First-principles data

Compound  Symmetry  System  experimental value  Theory  Remark  Result
B2 TiAu  Pm-3m  -  -  r2SCAN  doubtful  net spin moment 0.56 Bohr magnetons per atom
InAl2B2As5  C2  Cm order with 53% unlike pairs  -  MN15  doubtful: it includes the strain energy of another functional's geometry  energy relative to the Cm ordering with 37% unlike pairs -5.338 meV/atom
Mg2Sn4Se5Te  P3m1  -  -  r2SCAN  -  mass density 5.529 g cm⁻³; average nearest-neighbor distance 2.896 Å; length of lattice vector a 4.187 Å; lattice constant c 20.69 Å; Mg-site bond length averaged over the 6 nearest neighbours 2.859 Å
BaClO  C2/m, no. 12  -  -  PBEsol  -  E_f -2.11 eV atom⁻¹
CoFeMnPt  Imm2, no. 44  -2.4% [100] uniaxial strain  -  HSE12s  doubtful: it relaxed to a cell whose proportions differ from the given one's by over 8%  calculated Eg 0.00 eV
Mn₃NbZn₈  P3m1, no. 156  -  -  PET-OMat-S (machine-learned potential)  -  Hill shear modulus 52.80 GPa; Hill-averaged Young's modulus 132.3 GPa; elastic constant C11 170.8 GPa; elastic constant C12 51.98 GPa; elastic constant C13 49.09 GPa; elastic constant C33 162.0 GPa
B₂Cu₂SSe₃  C2, no. 5  C2 chemical order, 42% hetero-pairs  -  MACE-MPA-0+D3(BJ) (machine-learned potential)  -  polycrystalline shear wave velocity 2.609 km s⁻¹; Debye temperature from elastic constants 344.5 K
HfZrTiS3Se3  Cm  -  -  HSE06+D3(BJ)  -  calculated minimum direct energy gap 1.057 eV; median photon energy of the optical transitions 3.692 eV
AuBiIn₂Sn  P3m1, no. 156  -  -  SCAN+rVV10  -  E_f -0.09 eV atom⁻¹
delafossite AgAlO₂  R3̄m, no. 166  -1.6% [11̄00] uniaxial strain  unstrained AgAlO2 (P63/mmc): volume 11.09 Å³/atom (diffraction)  LDA  -  mean atomic volume 10.6 Å^3/atom
Co₃Pd₈  C2/m, no. 12  -  -  PBEsol  -  Pd-site bond length averaged over the 12 nearest neighbours 2.694 Å
Ca₆Cd₂N  Fm3̄m, no. 225  -  -  PET-OMat-S (machine-learned potential)  -  incompressibility 29 GPa